compound, symmetry, system, functional, remark, result, experiment
InAl3Sb3As, "P3m1, No. 156", +1% equibiaxial strain in (11-20), DFT-r2SCAN, -, (11-20) out-of-plane strain -0.614 %, -
Bi6O8Te, "R-3, No. 148", -, DFT-r2SCAN, -, "ρ 7.799 g/cm3; average distance from each atom to its closest neighbor 2.208 Å; lattice constant a 6.950 Å; lattice constant c 23.05 Å; ⟨d_NN⟩ (Te site, 12-fold coordination) 3.507 Å", -
Ca2SnSe4, Cmmm, -, DFT-PBEsol, without LO-TO splitting, highest-frequency Γ mode without LO–TO splitting 242 1/cm, -
YSc2SiC, "P4/mmm, No. 123", -, DFT-r2SCAN, -, "ρ 3.845 g/cm3; average distance from each atom to its closest neighbor 2.443 Å; lattice constant a 4.455 Å; lattice constant c 4.765 Å; ⟨d_NN⟩ (Si site, 12-fold coordination) 3.224 Å", -
Cd4Cu2S5O, "C2/m, No. 12", at the lattice parameters of Ca4Cu2S5O, SOGGA, -, calculated energy gap 0.00 eV, -
Ga6AlN3As4, "Imm2, No. 44", +2.25% shear deformation between [010] and [001], DFT-PBEsol, -, E_strain 1.638 meV per atom; shear stress 1.355 GPa, -
SnSi4, "I-4m2, No. 119", +2% equibiaxial strain in (001), GFN1-xTB (tight binding), -, atomic volume 24.1 Å^3/atom, -
Na2AgBi3ZrS8, C2/m, -, DFT-PBEsol, -, formation energy -0.80 eV per atom, -
rutile MgF2, -, -2% equibiaxial strain in (001), optB88-vdW, -, atomic volume 11.0 Å^3/atom, unstrained MgF2 (P42/mnm): volume 10.73 Å³/atom (diffraction)
U2W, "I4/mmm, No. 139", -, PET-MAD-S 1.6 (machine-learned potential), -, atomic volume 18.5 Å^3/atom, -
MnCrP2, "P63/mmc, No. 194", -, DFT-PBEsol, -, formation energy -0.60 eV per atom, -
C3H9ClSi, "P21/m, No. 11", -, rVV10, doubtful, directionally averaged hole effective mass (harmonic mean) 1.872 m0, -
C2H6Zn, "P21/c, No. 14", at 2 gigapascals, DFT (LDA), doubtful, directionally averaged hole effective mass (harmonic mean) 1.930 m0, -
RuAl2, "I4/mmm, No. 139", uniaxial strain ∥ [001]: +1%, revTPSS, -, E_strain 0.904 meV per atom; axial stress under uniaxial loading (tensile positive) 2.142 GPa, -
C11H24Cl6Al2Te2, "P-1, No. 2", -, r2SCAN+D3(BJ), -, formation energy -0.46 eV per atom, -
UBi2O6, "P-3m1, No. 164", +1.5% equibiaxial strain in (0001), DFT-r2SCAN, -, calculated energy gap 1.62 eV, -
Pb3Sn3S4Se2, "C2/m, No. 12", -, DFT-r2SCAN, doubtful: so small a gap may close between the k-points, calculated energy gap 0.06 eV, -
Lu3PdNi2, "P4/mmm, No. 123", +1% equibiaxial strain in (100), MACE-MPA-0 (machine-learned potential), -, atomic volume 19.1 Å^3/atom, -
Tl2GeI4, "I4/mmm, No. 139", -, DFT-PBEsol, -, formation energy -0.60 eV per atom, -
B5PAs2Sb2, "I-4m2, No. 119", -, SCAN+rVV10, -, formation energy 0.10 eV per atom, -
Cu2CdSnTe4, "Aem2, No. 39", -, DFT-PBEsol, doubtful: it relaxed to a cell whose proportions differ from the given one's by over 8%, atomic volume 29.6 Å^3/atom, -
Ag8Tl, "I4/mmm, No. 139", -, PET-MAD-S 1.6 (machine-learned potential), without LO-TO splitting, highest-frequency Γ mode without LO–TO splitting 139 1/cm, -
WMoAs2Br2, "P3m1, No. 156", -, DFT (LDA), -, calculated energy gap 0.46 eV, -
B2 PbTe, -, -, OFR2, -, optical reflectivity at a wavelength of 589 nm 61.44 %; refractive index at 589 nm 5.008; extinction coefficient κ (λ = 589 nm) 3.981; refractive index at 193 nm 0.837; extinction coefficient κ (λ = 193 nm) 2.039, "PbTe (Fm-3m): refractive index 5.5 (infrared, over 3.5-40 um)"